Computed values

Crystal	Space group	Case	Functional	Result	experiment
Zr3Ge4	Cmcm	-	DFT-r2SCAN	density 7.121 g cm⁻³; average nearest-neighbour interatomic distance 2.704 angstrom; lattice parameter along the a axis 3.774 angstrom; b-axis lattice constant 10.06 angstrom; cell length c 13.87 angstrom; d_avg (Zr site to first-shell neighbours) 2.843 angstrom	-
Ta2Ru	C2/m	uniaxial strain ∥ [100]: -1.2%	DFT-r2SCAN	lattice parameter along the a axis 10.12 angstrom; b-axis lattice constant 3.192 angstrom; cell length c 6.529 angstrom; density 15.56 g cm⁻³; average nearest-neighbour interatomic distance 2.688 angstrom; shortest Ru–neighbor distance in the first coordination shell 2.684 angstrom	-
Mg2HfZrN4	P2/m	+2% isotropic strain within the (001) plane	DFT (LDA)	calculated Eg 1.02 eV	-
CuSn2O3	P4mm	-	r2SCAN+D3(BJ)	mean density of states in a window of roughly ±0.4 eV centred on EF 0.240 states/eV per atom	-
TaV2	Cmmm	+0.8% uniaxial strain along [100]	DFT-PBEsol	V/N 14.6 Å3/atom	unstrained TaV2 (Fd-3m): volume = 15.29 Å³/atom (diffraction)
Ni3Pb	Pm-3m	-	RPA@r2SCAN	ΔEf 0.10 eV/atom	-
PtBiS	P2_13	-	LAK	ΔEf -0.33 eV/atom	-
Mg3S2Te	P-3m1	uniaxial strain ∥ [11-20]: -2%	DFT-HSE06	calculated lowest direct bandgap 1.599 eV; strain-induced change in total energy 2.934 meV/atom; uniaxial stress (+ tensile, − compressive) -2.361 GPa	-